[rigid-ion Morse (force field)] α-PbO2-type O₂Sn: volume per atom = 11.8 Å³/atom; vs experimental value: O2Sn (P42/mnm): volume 11.92 Å³/atom (diffraction)
[PET-OMat-S+D3(BJ) (machine-learned potential)] AuCoCl3 [Cmc21]: volume per atom = 22.6 Å³/atom
[r²SCAN] Sc4BiS3 [I4/mmm]: volume per atom = 20.4 Å³/atom
[HSE] Ta-Nb-Ni compound TaNbNi [Fmmm]: volume per atom = 15.4 Å³/atom
[PET-OMat-S (machine-learned potential)] Pd-Ni-Sn compound PdNiSn₂ [P4mm]: volume per atom = 18.3 Å³/atom
[PET-OMat-S (machine-learned potential)] ordered Zr₀.₅Ti₁.₅Pt₂InSb [C2]: volume per atom = 20.6 Å³/atom
[PBE+U] In₃Co₃V₂O₁₄ (indium cobalt vanadium oxide) [Cm]: volume per atom = 14.3 Å³/atom
[LDA] Fe-Co-Ni compound FeCo₂Ni₉ [P4/mmm], 2 GPa: volume per atom = 10.0 Å³/atom
[EAM (force field)] Ti-Co-Cu-Al compound Ti₂CoCuAl₄ [R-3m]: volume per atom = 16.1 Å³/atom
[SCAN+rVV10] U-Ag-Ga compound UAgGa [P6₃/mmc]: volume per atom = 18.9 Å³/atom
[r²SCAN] Ba3Zn2Pb2Si2 [Cm]: volume per atom = 30.5 Å³/atom
[r²SCAN+rVV10] NiO [I4/m]: volume per atom = 10.3 Å³/atom; vs experimental value: NiO (Fm-3m): volume 9.11 Å³/atom (diffraction)
[HSE] CuMoSe₄ (copper molybdenum selenide) [P-1]: volume per atom = 20.6 Å³/atom
[GGA-PBEsol] MnPtPdCu [F-43m] (remark: not the ground state): volume per atom = 13.6 Å³/atom
[r²SCAN+D3(BJ)] PtS₂Se₄Ta₂ [P3m1]: volume per atom = 21.6 Å³/atom
[PET-OMat-S (machine-learned potential)] hexagonal CNa₂O₃, (0001) plane strained biaxially by -1%: volume per atom = 12.6 Å³/atom; vs experimental value: unstrained CNa2O3 (C2/m): volume 11.52 Å³/atom (diffraction)
[vdW-DF2] Sr-Ag-Sn compound SrAgSn [P-62m]: volume per atom = 30.3 Å³/atom
[r²SCAN-L] Fe4PdPtB4 [P4/m], spins alternating (001) planes: volume per atom = 9.9 Å³/atom
[r²SCAN+D3(BJ)] HBr [P63/mmc]: volume per atom = 17.4 Å³/atom; vs experimental value: HBr (Cmc21): volume 23.36 Å³/atom (diffraction)
[PET-OMAD-S+D3(BJ) (machine-learned potential)] KSrAs [P4/nmm]: volume per atom = 34.6 Å³/atom
[HSE] Al₆O (aluminum oxide) [R-3m]: volume per atom = 21.5 Å³/atom
[MACE-MPA-0 (machine-learned potential)] Al₈C₂OS₇ [Cm], (010) plane strained biaxially by +1.5%: volume per atom = 19.4 Å³/atom
[PET-OMat-S (machine-learned potential)] Pt2Al3 [P63/mmc], at 9 GPa: volume per atom = 16.4 Å³/atom
[GGA-PBEsol] AgGaS₂ (silver gallium sulfide) [P-4m2]: volume per atom = 21.2 Å³/atom; vs experimental value: AgGaS2 (I-42d): volume 21.15 Å³/atom (diffraction)
[r²SCAN] Cu6MgGe [Cmmm], P4/mmm order: volume per atom = 12.6 Å³/atom
[r²SCAN] ordered Cd₀.₇₅Hg₀.₂₅Se [Pm], (100) plane strained biaxially by -2.4%: volume per atom = 28.3 Å³/atom
[PET-OMat-S (machine-learned potential)] Y-Hg-Al compound Y₃Hg₄Al₂ [C2/m]: volume per atom = 23.3 Å³/atom
[MACE-MPA-0 (machine-learned potential)] Ca₂UCdO₆ (calcium uranium cadmium oxide) [Fm-3m]: volume per atom = 15.6 Å³/atom
[MACE-MPA-0 (machine-learned potential)] Nb2MoRu4Ag [P4/mmm] (remark: doubtful: it relaxed to a cell whose proportions differ from the given one's by over 8%): volume per atom = 15.6 Å³/atom
[EAM (force field)] ZrTiCo2 [Fm-3m], -1.6% biaxial strain in the (111) plane: volume per atom = 14.7 Å³/atom
[GGA-PBEsol] Nb-Fe-Zn compound Nb₂FeZn [P4/mmm]: volume per atom = 14.7 Å³/atom
[GGA-PBEsol] RuZrNbN₂ (ruthenium zirconium niobium nitride) [R3m], -3% uniaxial deformation along [0001]: volume per atom = 12.0 Å³/atom